DFT results

N (C2/c), under an applied pressure of 2 GPa by HSE06+D3 -> average volume per atom 16.6 Å³ per atom
zirconium molybdenum carbide (Zr2MoC2) (P4/mbm) by SG4 -> average volume per atom 12.6 Å³ per atom
lead cadmium tin telluride (Pb2CdSnTe4) (R-3m) by r2SCAN+SOC -> average volume per atom 32.4 Å³ per atom
C4H6I2N2Zn (Cmcm), under an applied pressure of 0.5 GPa by SevenNet-0+D3(BJ) (machine-learned potential) -> average volume per atom 15.1 Å³ per atom [experimental value: C4H6I2N2Zn (Cmcm) at ambient pressure: volume 17.37 Å³/atom (220 K, diffraction)]
AsOF (Cc), ε_biax = +1% in the (100) plane by r2SCAN+D3(BJ) -> average volume per atom 16.5 Å³ per atom
W3MoGe2Si6 (Pm) by DFT (r2SCAN) -> average volume per atom 13.8 Å³ per atom
Ti-Ru compound Ti2Ru7 (Fmmm) by HSE12s -> average volume per atom 14.2 Å³ per atom
Sr3Li2Fe2O5Se2 (I4/mmm) by DFT (r2SCAN) -> average volume per atom 15.5 Å³ per atom